Simulation summary

trigonal ordered PtS0.5Se1.5 (P3m1), Te dopant on a Se site (site 1 of 3), on 1 of 12 sublattice sites / PBE+D3(BJ) / cell parameter a: 3.743 Å / unit-cell edge length c: 9.605 Å / mean dopant-site bond length (CN = 3): 2.632 Å / lattice volume change on a per-atom basis: 1.623 %
tetragonal lanthanum ruthenium silicide (LaRuSi) (P4/nmm) / GGA-PBE / cell parameter a: 4.255 Å / unit-cell edge length c: 7.154 Å [experimental value: a = 4.211, c = 7.078 Å (diffraction)]
monoclinic Si2CGe (Cm), N dopant on a C site (site 1 of 2), 25% N substitution / GGA-PBEsol / cell parameter a: 11.17 Å / lattice constant b: 3.788 Å / unit-cell edge length c: 6.011 Å / mean dopant-site bond length (CN = 4): 2.110 Å / lattice volume change on a per-atom basis: 5.311 %
tetragonal niobium titanium nitride (Nb4TiN5) (I4/mmm) / r²SCAN / cell parameter a: 3.080 Å / unit-cell edge length c: 22.15 Å
rhombohedral hafnium zirconium carbide (Hf2Zr2C3) (R3m), Cl dopant on a C site (site 3 of 3), 8.33% Cl substitution / GGA-PBEsol / cell parameter a: 3.309 Å / unit-cell edge length c: 32.19 Å / mean dopant-site bond length (CN = 6): 2.477 Å / lattice volume change on a per-atom basis: 2.016 %
tetragonal In4N2PAs (I-42m) / r²SCAN / cell parameter a: 5.510 Å / unit-cell edge length c: 10.95 Å
trigonal ordered SnS0.5Se0.5Te (P3m1) / PBE+D3(BJ) / cell parameter a: 3.911 Å / unit-cell edge length c: 12.37 Å
trigonal sodium sulfide (NaS) (P31m) / GGA-PBEsol / cell parameter a: 7.601 Å / unit-cell edge length c: 5.277 Å
rhombohedral cobalt nickel silicide (CoNi3Si4) (R3), Pt dopant on a Co site, on 1 of 4 sublattice sites / GGA-PBE / cell parameter a: 6.405 Å / unit-cell edge length c: 7.805 Å / mean dopant-site bond length (CN = 7): 2.524 Å / lattice volume change on a per-atom basis: 2.400 %
trigonal scandium thallium molybdenum oxide (ScTlMo2O8) (P-3m1), P dopant on an O site (1-fold site), 4.17% P substitution / GGA-PBEsol / cell parameter a: 5.809 Å / unit-cell edge length c: 7.431 Å / average distance from the dopant site to its nearest neighbor: 2.298 Å / lattice volume change on a per-atom basis: 1.147 %
B2 RuZr / GGA-PBEsol / cell parameter a: 3.232 Å / ρ_calc: 9.455 g/cm³ / avg. NN distance r_NN: 2.799 Å / average distance from Zr to its 8 nearest neighbors: 2.799 Å [experimental value: a = 3.253 Å (diffraction)]
trigonal Bi3Te2Se (P3m1) / PBE+D3(BJ) / cell parameter a: 4.357 Å / unit-cell edge length c: 23.26 Å
NbCrN (P4/nmm), under -1.2% of biaxial strain in the (001) plane / GGA-PBE / cell parameter a: 2.986 Å / unit-cell edge length c: 7.414 Å [experimental value: unstrained NbCrN (P4/nmm): a = 3.029, c = 7.36 Å (powder X-ray diffraction)]
tetragonal PbSi4Ge5 (I-4m2), C dopant on a Ge site (site 1 of 3), on 1 of 25 sublattice sites / GGA-PBE / cell parameter a: 4.009 Å / unit-cell edge length c: 28.91 Å / mean dopant-site bond length (CN = 4): 2.020 Å / lattice volume change on a per-atom basis: -2.721 %
B2 CoFe (Pm-3m) / GGA-PBEsol / cell parameter a: 2.798 Å [experimental value: a = 2.86 Å (wairauite)]
tetragonal ordered KTa0.5Nb0.5O3 (P4/mmm) / LDA / cell parameter a: 3.960 Å / unit-cell edge length c: 7.919 Å
AgAl6 (C2/m), Cu substituting for Ag, 1 in 4 / GGA-PBEsol / cell parameter a: 9.153 Å / lattice constant b: 4.026 Å / unit-cell edge length c: 6.204 Å / mean dopant-site bond length (CN = 12): 2.798 Å / lattice volume change on a per-atom basis: -1.427 %
SiS2-type BeBr2, B dopant on a Be site, 10% B substitution / PBE+D3(BJ) / cell parameter a: 5.516 Å / lattice constant b: 10.46 Å / unit-cell edge length c: 5.532 Å / lattice volume change on a per-atom basis: 0.571 %
Bi2Sb2Se3Te3 (R3m), I substituting for Te (site 2 of 3), 16.7% I / rVV10 / cell parameter a: 4.342 Å / unit-cell edge length c: 59.73 Å / mean dopant-site bond length (CN = 3): 3.197 Å / lattice volume change on a per-atom basis: 1.607 %
trigonal NbSiC2 (P3m1), Sb dopant on a Si site (site 1 of 3), on 1 of 9 sublattice sites / r²SCAN / cell parameter a: 3.235 Å / unit-cell edge length c: 16.62 Å / mean dopant-site bond length (CN = 4): 2.160 Å / lattice volume change on a per-atom basis: 2.229 %
trigonal titanium niobium aluminum carbide (TiNb3Al2C2) (P3m1), Zn dopant on an Al site (next to 6 Al, 3 Nb and 3 Ti), on 1 of 8 sublattice sites / GGA-PBEsol / cell parameter a: 3.071 Å / unit-cell edge length c: 13.81 Å / mean dopant-site bond length (CN = 12): 2.961 Å / lattice volume change on a per-atom basis: -0.013 %
trigonal ordered In0.25Al0.75N (P3m1), Ti dopant on an In site, on 1 of 4 sublattice sites / GGA-PBEsol / cell parameter a: 3.189 Å / unit-cell edge length c: 10.47 Å / mean dopant-site bond length (CN = 4): 1.938 Å / lattice volume change on a per-atom basis: -1.382 %
trigonal ordered In0.5Ga0.5Se (P3m1) / PBE+D3(BJ) / cell parameter a: 3.894 Å / unit-cell edge length c: 16.26 Å / ρ_calc: 5.327 g/cm³ / avg. NN distance r_NN: 2.570 Å / mean layer spacing: 8.129 Å
tetragonal RuFe2Co3 intermetallic (P4/mmm) / GGA-PBEsol / cell parameter a: 2.726 Å / unit-cell edge length c: 9.070 Å / ρ_calc: 9.595 g/cm³ / avg. NN distance r_NN: 2.422 Å / average distance from Co to its 12 nearest neighbors: 2.543 Å
cubic Mo6CoIr intermetallic (Pm-3) / GGA-PBE / cell parameter a: 4.944 Å / ρ_calc: 11.36 g/cm³ / avg. NN distance r_NN: 2.517 Å / average distance from Mo to its 14 nearest neighbors: 2.873 Å
K2Be2AsP (P-6m2) / GGA-PBEsol / cell parameter a: 3.799 Å / unit-cell edge length c: 10.22 Å / ρ_calc: 2.627 g/cm³ / avg. NN distance r_NN: 2.577 Å / minimum atomic pair distance r_min: 2.194 Å
beta-H2NiO2 / rev-vdW-DF2 / cell parameter a: 3.143 Å / unit-cell edge length c: 4.445 Å [experimental value: a = 3.126 Å (brucite type)]
tetragonal ruthenium palladium nickel germanide (RuPd2NiGe2) (P-4m2) / GGA-PBE / cell parameter a: 3.697 Å / unit-cell edge length c: 6.476 Å / ρ_calc: 9.714 g/cm³ / avg. NN distance r_NN: 2.454 Å / minimum atomic pair distance r_min: 2.447 Å
hexagonal tantalum tungsten sulfide (TaWS4) (P-6m2), Nb dopant on a W site, on 1 of 4 sublattice sites / rev-vdW-DF2 / cell parameter a: 3.269 Å / unit-cell edge length c: 12.22 Å / mean dopant-site bond length (CN = 6): 2.466 Å / lattice volume change on a per-atom basis: 1.131 %
t-ZrO2, Ta dopant on a Zr site, 25% Ta substitution / GGA-PBE / cell parameter a: 3.623 Å / unit-cell edge length c: 5.253 Å / mean dopant-site bond length (CN = 4): 1.979 Å / lattice volume change on a per-atom basis: -0.512 %
B20 RuSi, Mn dopant on a Ru site, on 1 of 16 sublattice sites / GGA-PBE / cell parameter a: 4.723 Å / mean dopant-site bond length (CN = 13): 2.669 Å / lattice volume change on a per-atom basis: -0.820 %
rhombohedral GeSnPCl (R3m) / GGA-PBEsol / cell parameter a: 3.916 Å / unit-cell edge length c: 20.36 Å / ρ_calc: 4.750 g/cm³ / avg. NN distance r_NN: 2.734 Å / minimum atomic pair distance r_min: 2.579 Å